Simulation summary

rhombohedral Ir$_3$Se$_8$ (R$\bar{3}$) by r2SCAN -> ρ(300 K) 171.4 μΩ cm
monoclinic Sc$_4$Pd$_2$In$_5$ (P2/m) by isotropic Eliashberg theory in r2SCAN -> superconducting critical temperature T$_c$ from the isotropic Eliashberg equations 1.4 K
beta-ZnC$_2$O$_4$ by r2SCAN -> modulus of elasticity in shear 35 GPa, modulus of elasticity in tension 87 GPa
tetragonal BeHgSn$_2$As$_4$ (I$\bar{4}$2m) by HSE06 -> calculated electronic band gap 0.49 eV
wurtzite MgTe by r2SCAN -> incompressibility 37 GPa
Cs₃MnH₅ (cesium manganese hydride) (I4/mcm), gap: HSE06 by Meep, on r2SCAN with the gap of HSE06 -> two-pitch best-focus delta of the mask 14.6 nm, contrast for dense lines and spaces on the mask 99.9 %
ferroelectric LiTaO$_3$ (R3c), gap: HSE06, wavelength: 589, thickness: 500 by r2SCAN with independent particles and HSE06's gap, where absorption reaches 1 per μm (remark: by direct transitions alone, 0.05 eV above the indirect gap) -> optical absorption edge taken at α = 1 μm⁻¹ 5.47 eV
scheelite-type NaReO$_4$ by a photodiode's simulation (drift-diffusion, with HSE06's gap and AMSET on r2SCAN's bands) -> photodiode 3 dB bandwidth 0.40 GHz, bandwidth-efficiency product (BEP) 0.40 GHz, saturation photocurrent per unit area 36.6 A/cm², quantum efficiency at a wavelength of 193 nm 100 %
monoclinic AgRhS$_2$ (P2$_1$/m) by r2SCAN -> incompressibility 98 GPa
K3Y(BO3)2 (Pnnm), (110) surface by r2SCAN -> surface energy σ 0.68 J/m^2
Pd8In2Po (P4/mmm) by r2SCAN -> calculated electronic band gap 0.00 eV
monoclinic Zn(N$_3$)$_2$ (C2) by r2SCANh -> atomic volume 14.1 Å^3/atom
double perovskite La$_2$NiOsO$_6$ by r2SCAN -> ρ$_{calc}$ 8.36 g/cm^3, energy relative to the most stable decomposition products 48 meV per atom, cohesive energy per atom 6.22 eV atom⁻¹
monoclinic La$_4$CoSn (C2/m), (11$\bar{1}$) surface by r2SCAN -> work function 2.50 eV
monoclinic Cu$_2$ZnGeSeS$_3$ (Cm) by r2SCAN -> aa component of the lattice thermal conductivity tensor at 300 K (BTE with r2SCAN force constants) 7.85 W/m-K, component of the lattice thermal conductivity tensor along b at 300 K (DFT-r2SCAN, BTE) 6.84 W/m-K, r2SCAN BTE lattice thermal conductivity along c at 300 K 7.05 W/m-K, mean free path above which phonons carry half of the heat at 300 K (Boltzmann transport, r²SCAN) 203.0 nm, isotopically pure average lattice thermal conductivity at 300 K (r2SCAN, BTE) 7.22 W/m-K, 4ph scattering rate Γ$_{4ph}$ normalised by the total rate for heat-carrying modes at 300 K (BTE with r2SCAN force constants) 13.1 %
Cu8Ga (I4/mmm), (211) surface by r2SCAN -> work function 4.45 eV
trigonal BaCu$_2$GeS$_4$ (P3$_1$21), (10$\bar{1}$1) surface by r2SCAN (remark: may be polar) -> surface energy σ 0.57 J/m^2
orthorhombic SrNiAs$_2$ (Cmcm), (001) surface, nonmagnetic calculation by r2SCAN+rVV10 -> surface energy σ 0.84 J/m^2
orthoferrite SmFeO$_3$ (Pnma) by r2SCAN+U (remark: 4f moments left out) -> largest site-resolved magnetic moment 3.93 μ_B, μ_0M_s 0.00 T, energy of the lowest non-ferromagnetic order relative to the ferromagnetic state -218 meV per magnetic atom; vs experiment: saturation magnetisation = 0.00842 T (orthoferrite (perovskite), 298 K, weak net moment of canted antiferromagnet)
CuZnGa4 (I4/mcm) by r2SCAN, from the Fermi surface -> mean plasma frequency 6.75 eV
hexagonal Cs$_2$W$_3$O$_9$(TeO$_3$) (P6$_3$) by TASK -> TASK-calculated energy separation between the lowest direct gap and the fundamental gap 0.00 eV
corundum-type In$_2$O$_3$ by r2SCANh -> calculated direct band gap 2.68 eV, calculated E$_g$ (with SOC) 2.68 eV, ρ$_{calc}$ 7.31 g/cm^3, energy relative to the most stable decomposition products 21 meV per atom; vs experiment: band gap = 3.0 eV (corundum type, approximate), density = 7.3115 g/cm³ (α, corundum); In2O3 (cubic, Ia-3): band gap = 2.8 eV
tetragonal Ta$_4$W (I4/m), (210) surface by r2SCAN+rVV10 -> work function 4.63 eV
cubic SrRhP (P2$_1$3), wavelength: 633, thickness: 10 by r2SCAN -> CIE 1976 colour parameter b* 3, C* (CIE L*C*h) 4, solar absorptance α$_s$ (flat surface) 49 %, visible light transmittance of a film 10 nm thick 28 %, width of the energy window where the principal components of Re ε differ in sign 0.00 eV, difference in %R between polarizations (λ = 633 nm) 0 points
Y3ThMn4Si4 (P4mm) by r2SCAN -> formation energy per atom -0.64 eV atom⁻¹
monoclinic Cu$_2$CdGeSe$_2$S$_2$ (C2) by r2SCAN -> atomic volume 21.4 Å^3/atom
Sc2Zr5O13 (R3) by r2SCAN -> highest piezoelectric coupling k² for thickness-longitudinal vibration 0.6 %, highest longitudinal piezoelectric charge constant 2.9 pC/N, maximum longitudinal piezoelectric constant e$_{33}$ 0.73 C/m2, maximum effective transverse piezoelectric coefficient e$_{31}$,f 0.24 C/m2, g$_{33}$,max 9.4 mV m/N, maximum piezoelectric energy-harvesting FOM (e$_{31}$,f)²/(ε_0ε_r) 0.2 GPa
Zr5Zn4 (P63/mcm) by r2SCAN -> modulus of elasticity in shear 48 GPa, modulus of elasticity in tension 125 GPa
cubic Ho$_2$O$_3$ (Ia$\bar{3}$) by r2SCAN -> atomic volume 14.6 Å^3/atom; vs experiment: volume = 14.91 Å³/atom (diffraction)
Hf4CN (I41md), (100) surface by r2SCAN -> surface energy σ 2.42 J/m^2
cubic NpPd$_7$ (Fm$\bar{3}$m) by PBEsol -> incompressibility 186 GPa
orthorhombic BaSm$_2$CoO$_5$ (Imm2) by r2SCAN+U -> modulus of elasticity in shear 56 GPa, modulus of elasticity in tension 148 GPa